First-principles data

[HSE06] wolframite InTaO4 (space group P2/c), +1% biaxial strain in the (001) plane: lattice constant a = 4.885 Å, lattice constant b = 5.856 Å, lattice constant c = 5.118 Å, density = 8.162 g/cm³, mean distance to the nearest neighbour = 1.963 Å, shortest distance from In to its first shell of neighbours = 2.139 Å [experiment: InTaO4 (P2/c): a = 4.829, b = 5.779, c = 5.159 Å (powder XRD, on the paper's own axes)]
[r²SCAN+D3(BJ)] Hf3Se2 (space group I4/mmm): density of states within about 0.4 eV of the Fermi level = 0.321 states/eV per atom, highest zone-centre vibration of the computed cell = 219.5 cm⁻¹
[r²SCAN+rVV10] Pt5Au (space group P4/mmm): energy of formation = 0.03 eV per atom
[r2SCAN] NaBr3 (space group P-1): volume = 33.4 Å³ per atom